Simulation summary

GW (G₀W₀@r2SCAN) run on MgZn4O5 in I4/mmm, +0.75% biaxial strain in the (100) plane finished: computed VBM–CBM gap = 3.13 eV; vs expt.: Mg0.2Zn0.8O (wurtzite, P63mc): band gap = 3.58 eV (film, 300 K, UV-Vis transmittance and reflectance)
OFR2 run on TaMo intermetallic in Fd-3m, No. 227 finished: computed VBM–CBM gap = 0.00 eV
PET-OMat-S (machine-learned potential) run on potassium tantalum oxide (KTaO3) in Pm-3m, No. 221, +1% uniaxial deformation along [110] finished: strain energy Es = 1.104 meV per atom, σ (uniaxial, tension positive) = 2.698 GPa
DFT-PBEsol run on strontium niobium tin oxide (Sr3NbSn2O9) in P-3m1, No. 164, in the unit cell of Ba3NbSn2O9 finished: average DOS within approximately ±0.4 eV of the Fermi level = 0.222 states/eV per atom